Simulation summary

Q: What does G0W0 from r2SCAN give for Tl2Hg3Se4 in C2/c (on the r2SCAN+rVV10 structure)?
A: The calculated band gap is 1.92 eV.
As measured, it has an optical gap of 1.57 eV (at an unstated temperature).

Task: estimate the r2SCAN result for TlCl (thallium(I) chloride) in Pm-3m.
Answer: calculated band gap 2.53 eV
In experiments on it, the band gap is 3.2 eV (cubic).

Task: estimate the AM05 result for Na2B8O13 in P21/c.
Answer: lattice constant a 8.640 Å, lattice constant b 18.044 Å, lattice constant c 6.614 Å and cell angle β 93.99 degrees

Q: What does PBE give for Ba5(BO3)3F in Pnma?
A: The volume is 16.7 Å³ per atom.
When Ba5(BO3)3F (Pnma) is measured, the volume is 16.12 Å³/atom (293 K, diffraction).

Q: What does B3LYP give for berthierite (FeSb2S4) in Pnma?
A: The spin moment of Fe is 3.53 μB.

Q: What does PBE+D3 give for D022 VPt3 in I4/mmm?
A: The spin moment of V is 0.74 μB and the spin moment of Pt is 0.04 μB.
Experiment gives VPt3 (phase not stated) an ordered moment of 1 μB (for V, 1.7 K, atomically ordered).

Q: What does PBE0 give for BaGa2Ge2O8 in P2_1/c?
A: The volume is 15.9 Å³ per atom.
Experimentally, it has a volume of 15.61 Å³/atom (diffraction).

Task: estimate the r2SCAN, corrected for spin-orbit coupling result for L12 PdAu3 in Pm-3m.
Answer: energy of formation -0.09 eV per atom
Experiment gives PdAu3 (alloy, Fm-3m) a formation enthalpy of -32 kJ/mol (298 K, direct reaction calorimetry).